Simulation summary

[hybrid DFT (HSE06)] Rb2HgCl4 in P21/m: calculated Eg (direct) = 4.08 eV, calculated band gap in the presence of spin-orbit coupling = 4.07 eV, calculated lowest direct energy gap with spin–orbit effects = 4.07 eV
[r2SCAN+rVV10] rock-salt RbH in Fm-3m, No. 225: calculated Eg (direct) = 3.24 eV; vs lab value: band gap 4.91 eV (powder, optical transmission)
[DFT (r2SCAN)] orthorhombic Cu2O in Cmcm, No. 63: calculated Eg (direct) = 1.21 eV; vs lab value: Cu2O (cuprite, Pn-3m): band gap 2.17 eV
[DFT (r2SCAN)] hexagonal RbZn4SbO7 in P6_3mc, No. 186: calculated Eg (direct) = 1.66 eV, calculated band gap in the presence of spin-orbit coupling = 1.65 eV
[hybrid DFT (HSE06)] monoclinic C24H26Cl2N4O12 in P2/c, No. 13: calculated Eg (direct) = 3.67 eV, calculated band gap in the presence of spin-orbit coupling = 3.66 eV
[GW (G₀W₀@r2SCAN)] monoclinic Ge2SiO6 in C2/c, No. 15: calculated Eg (direct) = 7.67 eV, VBM quasiparticle weight Z = 0.80, Z(CBM) = 0.86, calculated band gap in the presence of spin-orbit coupling = 7.62 eV, calculated lowest direct energy gap with spin–orbit effects = 7.67 eV
[GW (G₀W₀@r2SCAN)] trigonal SrSiTeO6 in P312, No. 149: calculated Eg (direct) = 6.79 eV, VBM quasiparticle weight Z = 0.79, Z(CBM) = 0.84, calculated band gap in the presence of spin-orbit coupling = 6.59 eV, calculated lowest direct energy gap with spin–orbit effects = 6.79 eV
[hybrid DFT (HSE06)] tetragonal Ag2MnI4 in P-42m, No. 111: calculated Eg (direct) = 3.36 eV, calculated band gap in the presence of spin-orbit coupling = 3.12 eV
[hybrid DFT (HSE06)] triclinic TlNbH2Cl8 in P-1, No. 2: calculated Eg (direct) = 3.16 eV, calculated band gap in the presence of spin-orbit coupling = 3.02 eV, calculated lowest direct energy gap with spin–orbit effects = 3.14 eV
[hybrid DFT (HSE06)] monoclinic Cs2YbF5 in C2/m, No. 12: calculated Eg (direct) = 6.63 eV
[hybrid DFT (HSE06)] monoclinic SrBiSe3 in C2/m, No. 12: calculated Eg (direct) = 1.61 eV, calculated band gap in the presence of spin-orbit coupling = 1.08 eV, calculated lowest direct energy gap with spin–orbit effects = 1.11 eV
[hybrid DFT (HSE06)] rhombohedral Ba2YPoO6 in R-3, No. 148: calculated Eg (direct) = 2.31 eV
[hybrid DFT (HSE06)] CdZnO2 in P21: calculated Eg (direct) = 1.40 eV, calculated band gap in the presence of spin-orbit coupling = 1.39 eV
[DFT (r2SCAN)] monoclinic RbNpGeO5 in C2/c, No. 15: calculated Eg (direct) = 1.15 eV, calculated band gap in the presence of spin-orbit coupling = 0.79 eV
[hybrid DFT (HSE06)] orthorhombic BaO2 in Pnma, No. 62: calculated Eg (direct) = 5.17 eV, calculated band gap in the presence of spin-orbit coupling = 5.12 eV
[hybrid DFT (HSE06)] monoclinic C2H5ClN4 in P2_1/c, No. 14: calculated Eg (direct) = 5.76 eV, calculated band gap in the presence of spin-orbit coupling = 5.75 eV
[hybrid DFT (HSE06)] cuspidine-type Sr4Si2O7F2: calculated Eg (direct) = 6.13 eV, calculated band gap in the presence of spin-orbit coupling = 6.08 eV
[hybrid DFT (HSE06)] tetragonal AcZnAsO in P4/nmm, No. 129: calculated Eg (direct) = 1.10 eV, calculated band gap in the presence of spin-orbit coupling = 0.95 eV, calculated lowest direct energy gap with spin–orbit effects = 0.95 eV
[hybrid DFT (HSE06)] trigonal NaAgTcCl6 in P-31c, No. 163: calculated Eg (direct) = 2.83 eV
[DFT (r2SCAN)] triclinic EuRhF6 in P-1, No. 2: calculated Eg (direct) = 0.17 eV
[r2SCAN+rVV10] CsNaAg2Cl4 in I222: calculated Eg (direct) = 3.21 eV
[hybrid DFT (HSE06)] orthorhombic Ba2InCrTe5 in Cmc2_1, No. 36: calculated Eg (direct) = 0.94 eV
[hybrid DFT (HSE06)] tetragonal Cs2CuHgCl6 in I4/mmm, No. 139: calculated Eg (direct) = 2.33 eV, calculated band gap in the presence of spin-orbit coupling = 2.29 eV
[hybrid DFT (HSE06)] monoclinic Ba4ErRu3O12 in Cm, No. 8 (remark: 4f levels left out): calculated Eg (direct) = 1.61 eV
[r2SCAN+U+rVV10] trigonal TlScVCl6 in P-31c, No. 163: calculated Eg (direct) = 2.18 eV, calculated band gap in the presence of spin-orbit coupling = 2.15 eV
[GW (G₀W₀@r2SCAN)] SiN2 in Pa-3: calculated Eg (direct) = 7.88 eV, VBM quasiparticle weight Z = 0.82, Z(CBM) = 0.84
[hybrid DFT (HSE06)] triclinic C6H12N5NaO5 in P-1, No. 2: calculated Eg (direct) = 3.84 eV, calculated band gap in the presence of spin-orbit coupling = 3.81 eV
[r2SCAN+U] triclinic MgGe4V2O12 in P1, No. 1: calculated Eg (direct) = 1.74 eV
[r2SCAN+rVV10] monoclinic C5H11N3S in P2_1/c, No. 14: calculated Eg (direct) = 4.15 eV
[hybrid DFT (HSE06)] Mn3O5(OH) in Cm: calculated Eg (direct) = 2.40 eV
[hybrid DFT (HSE06)] triclinic C9H16B9NO in P-1, No. 2: calculated Eg (direct) = 3.86 eV, calculated band gap in the presence of spin-orbit coupling = 3.83 eV
[hybrid DFT (HSE06)] cubic Ba6ZrO8 in Fm-3m, No. 225: calculated Eg (direct) = 4.00 eV, calculated band gap in the presence of spin-orbit coupling = 3.93 eV